| crystal | space group | system | method | remark | net magnetization [Bohr magnetons per atom] | experimental value |
|---|---|---|---|---|---|---|
| HfWTi2O8 | Cmmm | -2% [100] uniaxial strain | GGA-PBEsol | - | 0.1 | - |
| BaFe2HfO6 | R32 | - | r²SCAN | - | 1.0 | - |
| BaCo2Bi2O8 | R-3 | - | PBE+U | - | 0.0 | - |
| CoAg3 | Pmm2 | - | GGA-PBE | - | 0.4 | - |
| FePtSb | P-62m | - | vdW-DF | - | 0.9 | - |
| molybdenum(III) chloride | - | freestanding sheet, in-plane ε_xx = ε_yy = +1.2% | HSE06@PBE | - | 0.2 | - |
| CoAgSnSb | Pmn21 | - | r²SCAN | - | 0.3 | - |
| Sr2RuBiO6 | P4/mmm | - | GGA-PBE | - | 0.2 | - |
| CoRu | R-3m | - | GGA-PBEsol | doubtful | 0.3 | - |
| NbFeB | P-62m | - | LDA | doubtful | 0.0 | - |
| CoFe | Cmmm | - | GGA-PBEsol | - | 2.2 | CoFe (Pm-3m): saturation moment per atom = 2.4 μB (nearly complete atomic order) |
| Co3GeSi2 | Cmmm | ε_biax = +1% in the (010) plane | vdW-DF | - | 0.3 | - |
| Ba3Fe4Ge16 | I4/mmm | - | GGA-PBE | - | 0.1 | - |
| Co2Cu3 | R-3m | - | optB88-vdW | - | 0.6 | - |
| galaxite (manganese aluminum oxide) | - | ε_biax = -2.4% in the (001) plane | r²SCAN | - | 0.0 | - |
| Sr2RuSnO6 | P4/mbm | - | GGA-PBE | - | 0.2 | - |
| InBiFe2O6 | R3 | - | RPBE | - | 0.0 | - |
| Mn2FePtPd4 | Pmm2 | - | r²SCAN | not the ground state | 1.6 | - |
| MnFeIr3Ni3 | P-4m2 | - | TPSS | - | 0.8 | - |
| CsCl-type HfCo | - | at p = 4 GPa | GGA-PBEsol | not the ground state; doubtful | 0.3 | - |
| Mg4InFeO7 | P63/mmc | - | r²SCAN | - | 0.4 | - |
| La2FeVO6 | P4/mmm | - | vdW-DF-cx | - | 0.4 | - |
| double perovskite LiLa2RuO6 | - | +1.5% (100) biaxial strain, out-of-plane dimension fixed | GGA-PBE | not the ground state | 0.3 | - |
| MnPdAsCl | P3m1 | at p = 4 GPa | GGA-PBEsol | - | 0.7 | - |
| Ru3CoNi4 | P2/m | under +3.38% shear between [001] and [010] | GGA-PBEsol | - | 0.3 | - |
| MnZnSe2 | C2/m | +2% biaxial strain in the (001) plane | GGA-PBEsol | - | 0.0 | - |
| V2Rh2Pd | Cmcm | - | GGA-PBE | - | 0.3 | - |
| Mn3Ni3Sn2 | P4mm | - | GGA-PBEsol | - | 1.1 | Ni1.5Mn1.5Sn (alloy, Fm-3m): saturation moment per atom = 1 μB (3 K, SQUID M(H) extrapolated from 7 T to zero field) |
| SrRuS3 | Imma | - | r²SCAN | - | 0.4 | - |
| TiMoHf2 | Fm-3m | - | WC | - | 0.4 | - |
| TbAl4 | Imma | ε_biax = -3% in the (001) plane | GGA-PBEsol | - | 1.2 | - |
| Cs2Fe4Zn2O7 | P42/mnm | - | r²SCAN | - | 0.0 | - |